crystal & space group & functional & result & observed \\
\hline
tetragonal CrCsMnSe$_2$ & P4$_2$/mmc & r²SCAN & density 4.98 g/cm³; energy above competing phases 23 meV/atom; cohesive energy 3.51 eV/atom & - \\
monoclinic bismuth oxide & C2/c & GGA-PBE & density 8.87 g/cm³; cohesive energy 4.04 eV/atom & Bi2O3 (P21/c): cohesive energy = 3.61 eV per atom (heats of formation); Bi2O3 (monoclinic, P21/c): density = 9.04 g/cm³ \\
Ir2Pt7B & R3m & r²SCAN & volume 14.3 Å³/atom & - \\
rhombohedral InKS$_2$ & R$\bar{3}$m & r²SCAN & volume 24.0 Å³/atom & InKS2 (C2/c): volume = 27.91 Å³/atom (diffraction) \\
monoclinic Al$_2$Li$_2$SiTe$_6$ & Cc & r2SCANh & energy of formation -0.66 eV/atom & - \\
orthorhombic GePdSe & Pca2$_1$ & r2SCAN+rVV10 & bulk modulus 114 GPa & - \\
hexagonal FeLa$_3$Pb$_2$Y$_3$ & P$\bar{6}$2m & GGA-PBEsol & energy of formation -0.32 eV/atom & - \\
Zr2Ti3Sn4 & P63/mcm & GGA-PBE & density 7.17 g/cm³; energy above competing phases 33 meV/atom; cohesive energy 4.97 eV/atom; states at Fermi level 0.63 per eV per atom & - \\
tetragonal Au$_2$Pd$_5$Tl & P4/mmm & GGA-PBE & net moment 0.00 μB/atom & - \\
monoclinic LaMoNaNbO$_6$ & P2$_1$ & r²SCAN & largest atomic moment 1.43 μB; magnetisation 0.00 T; lead of parallel spins over the best other order -80 meV per magnetic atom & - \\
BaGa2As2O7 & R32 & HSE06 & computed band gap 5.40 eV & - \\
Li3VS4 & Pmn21 & r²SCAN & volume 20.7 Å³/atom & - \\
tetragonal FeGa$_2$Ge & P4$_2$/mnm & r²SCAN & largest atomic moment 1.11 μB; magnetisation 0.18 T; size of the spin polarisation at Fermi level 91 %; lead of parallel spins over the best other order 19 meV per magnetic atom & - \\
orthorhombic HfMgS$_3$ & Fddd & HSE06 & computed least direct gap 2.48 eV & - \\
monoclinic AuS$_6$Ta$_2$ & C2/m & rev-vdW-DF2 & net moment 0.00 μB/atom & - \\
orthorhombic FeHg$_2$O$_6$W & Imm2 & r2SCAN+U & computed band gap 1.31 eV & - \\
monoclinic sodium periodate & P2$_1$/c & HSE06 & computed band gap 2.85 eV & - \\
Cs2Au2Si & Fd-3m & GGA-PBE & energy of formation -0.21 eV/atom & - \\
monoclinic O$_6$TaYZr & C2/c & r²SCAN & net moment 0.00 μB/atom & - \\
orthorhombic bismuth tantalate & Pnc2 & r2SCANh & energy of formation -2.35 eV/atom & - \\
orthorhombic AuIn$_2$Na & Cmcm & r²SCAN & energy of formation -0.38 eV/atom & - \\
monoclinic O$_4$RbRh$_2$ & P2/m & r²SCAN & energy of formation -1.13 eV/atom & - \\
LiTlHgSe2 & P42/mmc & r2SCAN+rVV10 & energy of formation -0.64 eV/atom & - \\
hexagonal Bi$_3$Sm$_5$ & P6$_3$/mcm & r²SCAN & energy of formation -0.93 eV/atom & - \\
tetragonal AlNi$_2$Si$_3$ & P$\bar{4}$m2 & r²SCAN & density 4.78 g/cm³; energy above competing phases -27 meV/atom; cohesive energy 4.96 eV/atom; states at Fermi level 0.17 per eV per atom & - \\
trigonal BiBr$_2$CuTe & P3m1 & a learned potential, on a structure that the potential relaxed and DFT didn't & volume by a learned potential, on a structure that it relaxed and DFT didn't 29.40 Å³ per atom; formation energy by a learned potential, on a structure that it relaxed and DFT didn't -0.427 eV per atom; energy above rivals by a learned potential, on a structure that it relaxed and DFT didn't 11 meV per atom & - \\
tetragonal CsF$_5$Tl$_4$ & I4 & r2SCAN+rVV10 & volume 22.2 Å³/atom & - \\
AuScS2 & R-3m & GGA-PBE & energy of formation -1.22 eV/atom & - \\
Ti2SeS3 & P3m1 & r2SCAN+rVV10 & net moment 0.00 μB/atom & - \\
TlFe(SO4)2 & R-3 & r2SCAN+U & largest atomic moment 4.07 μB; magnetisation 0.00 T; lead of parallel spins over the best other order -4 meV per magnetic atom & - \\
tetragonal NbNi$_2$Si$_2$(001) & I4/mmm & PET-MAD, on a structure that it relaxed and DFT didn't & adsorption energy of H by a learned potential, which relaxed the structure -0.73 eV; adsorption energy of O by a learned potential, which relaxed the structure -0.70 eV; adsorption energy of H less that of O by a learned potential, which relaxed the structure -0.03 eV & - \\
monoclinic Cl$_2$ITe$_6$ & Cm & r2SCAN+rVV10 & energy of formation -0.23 eV/atom & - \\